FeOCl-type HfNCl
functional: r2SCAN+D3(BJ)
remark: without LO-TO splitting
top zone-centre optical mode: 700 cm⁻¹
measured: HfNCl (R-3m): highest zone-centre phonon = 633 cm⁻¹ (Raman spectroscopy)

hexagonal LiIO3, P = 2.5 GPa
functional: DFT (r2SCAN)
atomic volume: 12.4 Å^3/atom
measured: LiIO3 (P63) at ambient pressure: volume = 13.44 Å³/atom (diffraction)

Co3Fe2Ge in P-3m1, #164
functional: vdW-DF-cx
net magnetic moment μ: 1.65 μ_B/atom

Pb5SrTe6 in C2/m, #12
functional: PET-OMat-S (machine-learned potential)
heat of formation: -0.63 eV per atom

ZnAuPdCa in R3m, #160
functional: PET-MAD-S 1.6 (machine-learned potential)
wavenumber of the lowest-lying optical phonon at the Brillouin zone centre (negative if imaginary): 77.05 cm⁻¹

Rb3SbSe4 in I-43m
functional: DD-r2SCANH
computed smallest valence-to-conduction band gap at the same k-point: 3.532 eV

Ta2CSe2 in R-3m, #166
functional: r2SCAN+D3(BJ)
heat of formation: -0.93 eV per atom

InYSe3 in Pnma, #62
functional: hybrid DFT (HSE06)
computed smallest valence-to-conduction band gap at the same k-point: 1.706 eV